First-principles data

Calculations on ordered ZnSe0.5Te0.5 [R3m] with DFT (PBEsol) yield an a of 4.145 Å, a c lattice constant of 20.29 Å, a calculated density of 5.568 g/cm^3 and an average nearest-neighbor distance ⟨dNN⟩ of 2.490 Å.
With DFT (PBEsol), we obtain for a 2D form of In2GaSe2S (+0.75% uniaxial strain along the shortest lattice vector) an a of 3.876 Å, a unit-cell parameter b of 19.97 Å, an average nearest-neighbor distance ⟨dNN⟩ of 2.515 Å, a thickness between the outermost atoms of 5.243 Å, a minimum distance from In to its nearest neighbors of 2.547 Å and a d_max from In to its first coordination shell of 2.765 Å.
Calculations on ZrTi2SnS8 [C2/m] (+1.5% axial strain in the [100] direction) with PBE+D3(BJ) yield an a of 23.66 Å, a unit-cell parameter b of 3.516 Å, a c lattice constant of 6.099 Å, a calculated density of 3.803 g/cm^3, an average nearest-neighbor distance ⟨dNN⟩ of 2.489 Å and a minimum distance from Zr to its nearest neighbors of 2.532 Å.
Calculations on Ti3P2Se3 [P-62m] with DFT (PBE) yield an a of 7.116 Å, a c lattice constant of 3.342 Å, a calculated density of 5.013 g/cm^3 and an average nearest-neighbor distance ⟨dNN⟩ of 2.527 Å.
Calculations on PbCd2SeTe2 [Imm2] with r2SCAN meta-GGA yield an a of 4.576 Å, a unit-cell parameter b of 4.753 Å, a c lattice constant of 20.29 Å, a calculated density of 5.765 g/cm^3 and an average nearest-neighbor distance ⟨dNN⟩ of 2.812 Å.
Calculations on Sn5MgO6 [P4mm] with r²SCAN+D3(BJ) yield an a of 3.820 Å, a c lattice constant of 14.22 Å, a calculated density of 5.713 g/cm^3, an average nearest-neighbor distance ⟨dNN⟩ of 2.154 Å, a minimum distance from Mg to its nearest neighbors of 1.962 Å and a d_max from Mg to its first coordination shell of 1.962 Å.
With DFT (PBEsol), we obtain for WC3O8 [C2] (at 16 GPa) an a of 5.317 Å, a unit-cell parameter b of 5.817 Å, a c lattice constant of 6.481 Å, a calculated density of 5.772 g/cm^3, an average nearest-neighbor distance ⟨dNN⟩ of 1.422 Å and a minimum distance from W to its nearest neighbors of 1.941 Å.
With r2SCAN meta-GGA, we obtain for AuCuSn2 [P3m1] an a of 4.256 Å, a c lattice constant of 15.87 Å, a calculated density of 9.962 g/cm^3, an average nearest-neighbor distance ⟨dNN⟩ of 2.664 Å, a minimum distance from Au to its nearest neighbors of 2.627 Å and a d_max from Au to its first coordination shell of 2.882 Å.
With r2SCAN meta-GGA, we obtain for ZrVC2 [C2/m] (-1.6% axial strain in the [100] direction) an a of 10.25 Å, a unit-cell parameter b of 3.165 Å, a c lattice constant of 5.468 Å, a calculated density of 6.314 g/cm^3, an average nearest-neighbor distance ⟨dNN⟩ of 2.163 Å and a minimum distance from C to its nearest neighbors of 2.115 Å.
With DFT (PBEsol), we obtain for ordered Ba0.5Ca0.5CrO3 [P4/mmm] (-3% (001) biaxial strain) (remark: not the ground state) an a of 3.713 Å, a c lattice constant of 7.822 Å, a calculated density of 5.810 g/cm^3, an average nearest-neighbor distance ⟨dNN⟩ of 2.030 Å, a minimum distance from Ca to its nearest neighbors of 2.625 Å and a d_max from Ca to its first coordination shell of 2.626 Å.
Calculations on BiMn2SbO6 [R3] (+1.5% (0001) biaxial strain) with DFT (PBEsol) yield an a of 5.602 Å, a c lattice constant of 13.55 Å, a calculated density of 7.255 g/cm^3, an average nearest-neighbor distance ⟨dNN⟩ of 2.028 Å, a minimum distance from O to its nearest neighbors of 1.952 Å and a d_max from O to its first coordination shell of 2.133 Å.
Calculations on WC-type VN [P-6m2] (+3% uniaxial strain along [1-100]) with DFT (PBEsol) yield an a of 2.769 Å, a c lattice constant of 2.614 Å, a calculated density of 6.333 g/cm^3, an average nearest-neighbor distance ⟨dNN⟩ of 2.045 Å, a minimum distance from V to its nearest neighbors of 2.045 Å and a d_max from V to its first coordination shell of 2.071 Å. Experiment gives unstrained VN (cubic, Fm-3m) a density of 6.11 g/cm³.
With DFT (PBE), we obtain for AuAlAsI [R3m] an a of 4.181 Å, a c lattice constant of 22.54 Å, a calculated density of 6.216 g/cm^3, an average nearest-neighbor distance ⟨dNN⟩ of 2.508 Å, a minimum distance from Au to its nearest neighbors of 2.417 Å and a d_max from Au to its first coordination shell of 2.417 Å.
Calculations on GeSi2N4 [Cc] (-2.4% axial strain in the [010] direction) with DFT (PBE) yield an a of 6.669 Å, a unit-cell parameter b of 9.167 Å, a c lattice constant of 5.744 Å, a calculated density of 4.289 g/cm^3, an average nearest-neighbor distance ⟨dNN⟩ of 1.757 Å and a minimum distance from Si to its nearest neighbors of 1.726 Å.
With DFT (PBEsol), we obtain for ordered Sn0.3Si0.7 [R3m] (+3% axial strain in the [11-20] direction) an a of 4.073 Å, a c lattice constant of 49.79 Å, a calculated density of 3.773 g/cm^3, an average nearest-neighbor distance ⟨dNN⟩ of 2.415 Å, a minimum distance from Sn to its nearest neighbors of 2.541 Å and a d_max from Sn to its first coordination shell of 2.811 Å.
With DFT (PBE), we obtain for SrCaNi5Zn5 [Cmm2] an a of 5.319 Å, a unit-cell parameter b of 9.074 Å, a c lattice constant of 7.965 Å, a calculated density of 6.462 g/cm^3, an average nearest-neighbor distance ⟨dNN⟩ of 2.581 Å and a minimum distance from Zn to its nearest neighbors of 2.473 Å.
Calculations on GeSb2Se2Te2 [R3m] (-0.8% (0001) biaxial strain) with rev-vdW-DF2 yield an a of 4.128 Å, a c lattice constant of 40.25 Å, a calculated density of 6.117 g/cm^3, an average nearest-neighbor distance ⟨dNN⟩ of 2.871 Å, a minimum distance from Te to its nearest neighbors of 2.807 Å and a d_max from Te to its first coordination shell of 3.180 Å.
With DFT (PBEsol), we obtain for HfNb3N4 [Pmm2] (-1.5% (010) biaxial strain) an a of 2.946 Å, a unit-cell parameter b of 5.529 Å, a c lattice constant of 5.110 Å, a calculated density of 10.24 g/cm^3, an average nearest-neighbor distance ⟨dNN⟩ of 2.181 Å and a minimum distance from N to its nearest neighbors of 2.169 Å.
With DFT (PBE), we obtain for Dy4Cr3Si6 [R-3m] an a of 6.738 Å and a c lattice constant of 21.91 Å.
Calculations on W3S5Se [Cm] with PBE+D3(BJ) yield an a of 5.502 Å, a unit-cell parameter b of 9.530 Å, a c lattice constant of 6.389 Å, a calculated density of 8.180 g/cm^3, an average nearest-neighbor distance ⟨dNN⟩ of 2.420 Å and a β (conventional cell) of 106.6 degrees.
Calculations on Ni21Sn2P6 [Fm-3m] with DFT (PBE) yield an a of 11.10 Å. Measurements on it find a = 11.112 Å (C6Cr23 type).
With DFT (PBEsol), we obtain for BaTiO3 [Amm2] (+1.2% biaxial strain in the (001) plane) an a of 4.009 Å, a unit-cell parameter b of 5.752 Å, a c lattice constant of 5.674 Å, a calculated density of 5.919 g/cm^3, an average nearest-neighbor distance ⟨dNN⟩ of 2.071 Å and a minimum distance from O to its nearest neighbors of 1.863 Å. When BaTiO3 (Amm2) is measured, a = 3.99, b = 5.669, c = 5.682 Å (diffraction, on the paper's own axes). When unstrained BaTiO3 (P4mm) is measured, the density is 6.017 g/cm³.
Calculations on Hf4MnAs [P4/mcc] with DFT (PBE) yield an a of 6.373 Å and a c lattice constant of 5.713 Å.
Calculations on AgCrGeO4 [P6_222] with PBE+U yield an a of 6.324 Å and a c lattice constant of 9.184 Å.